Crystal & Space group & Case & measured & Functional & Volume [Å^3/atom] \\
\hline
Cs3Mg2F7 & I4/mmm & - & - & HSE06 & 17 \\
Cs3AgAu2Sb2 & C2/m & - & - & r2SCAN+rVV10 & 36 \\
CaH(BH4) & Pmn21 & - & - & r2SCAN & 9 \\
SrVOF5 & P1 & - & - & r2SCAN+rVV10 & 12 \\
TiNI (titanium nitride iodide) & Pmmn & - & volume 20.68 Å³/atom (diffraction) & PBE & 24 \\
K3CoF6 (tripotassium hexafluorocobaltate) & P21/c & - & - & r2SCAN+U & 16 \\
TaWB2 & Pnma & - & - & PBE & 11 \\
TiNbRu2 & P4/mmm & - & - & PBE & 15 \\
K2Pb2S3 & I213 & - & - & r2SCAN & 32 \\
Co3Ru6Ga7 & P4/mmm & - & - & PBE & 13 \\
Cu2ZrBr6 & P-3 & - & - & optB86b-vdW & 27 \\
NaCr2O4 & Imma & - & - & r2SCAN+U & 11 \\
Cs3YF6 & R-3 & - & Cs3YF6 (I4/mmm): volume 23.21 Å³/atom (diffraction) & r2SCAN & 24 \\
Mn6IrGe & Fm-3m & - & - & r2SCAN & 14 \\
TmIr3B4 & P63/m & - & - & PBE & 11 \\
ordered AgTe0.5Se0.5 & P212121 & - & - & PBE & 26 \\
LuAlO3 & Pnma & - & - & HSE06 & 10 \\
In3TaS4 & I-43m & - & - & r2SCAN & 28 \\
Sr3P2S8 & P-3 & - & - & r2SCAN & 24 \\
ZrNbGe & P4/nmm & - & - & r2SCAN & 19 \\
U3N4S & R-3m & - & - & r2SCAN & 15 \\
simple cubic elemental phosphorus & - & - & P (Cmce): volume 19.03 Å³/atom (293 K, diffraction) & LDA & 14 \\
KWF7 & Cmcm & - & - & r2SCAN & 18 \\
Ba2ZrTcO6 & I4/mcm & - & - & r2SCAN & 14 \\
Ba2AuSbO3 & I4mm & - & - & r2SCAN+rVV10 & 23 \\
Tl4SnSe3S & Cc & - & - & r2SCAN+rVV10 & 30 \\
NaLiMnS2 & P3m1 & - & - & r2SCAN & 19 \\
α-lithium boronitride & - & - & volume 9.45 Å³/atom (diffraction) & HSE06 & 9 \\
Na2Li4MgBeAl2S8 & P1 & no spin & - & r2SCANh & 20 \\
Gd3AlO6 & Cmc21 & - & - & r2SCAN & 14 \\
VSO4 & Cmcm & - & - & r2SCAN+U & 12 \\
Ca5Ni2N6 & I4/mmm & - & - & r2SCAN & 15 \\